Q: What does DFT (PBE) give for rhombohedral ordered Ta$_{0.25}$Nb$_{0.75}$Co$_{2}$ (R3m) ((0001) plane strained biaxially by +2%)?
A: The V/N is 13.0 Å^3/atom.

Task: estimate the DFT (PBE) result for rhombohedral zinc metastannate (ZnSnO$_{3}$) (R32) (under 5 GPa).
Answer: harmonic average of the effective mass of holes over crystal directions 1.666 m0

In experiments on SnPbO3 (Fd-3m), the band gap is 2.8 eV (powder, UV-vis diffuse reflectance).
Q: What does GW (G0W0 from PBE) give for orthorhombic tin lead oxide SnPbO$_{3}$ (Amm2)?
A: The theoretical smallest valence-to-conduction band gap at the same k-point is 4.314 eV.

Q: What does DFT (PBEsol) give for tetragonal ordered Zr$_{0.5}$Ti$_{0.5}$N (P4/mmm) (under 1.5 GPa)?
A: The D(E) averaged from about 0.2 eV below to about 0.2 eV above E$_{F}$ is 0.409 states/eV per atom and the Fermi-surface average of v$_{F}$ is 7.362 10⁵ m/s.

Q: What does PW91 give for RuNi (R-3m) (+1.6% biaxial strain in the (0001) plane, other dimensions held)?
A: The D(E) averaged from about 0.2 eV below to about 0.2 eV above E$_{F}$ is 1.498 states/eV per atom, the Fermi-surface average of v$_{F}$ is 3.417 10⁵ m/s, the ΔE vs. the undeformed cell is 12.05 meV/atom and the direction-averaged in-plane stress σ$_{ip}$ (positive for tension) is 9.005 GPa.

Q: What does DFT (PBE) give for orthorhombic V$_{4}$CN$_{3}$ (Cmmm)?
A: The V/N is 8.8 Å^3/atom.

Task: estimate the DFT (PBE) result for rhombohedral ordered In$_{0.2}$Ga$_{0.8}$As (R3m) (remark: without LO-TO splitting).
Answer: highest-frequency Γ mode without LO–TO splitting 259 cm⁻¹

Q: What does DFT (PBE) give for tetragonal sodium scandium telluride NaScTe$_{2}$ (I4/mcm) (under 1 GPa)?
A: The average electron effective mass is 0.62 m0.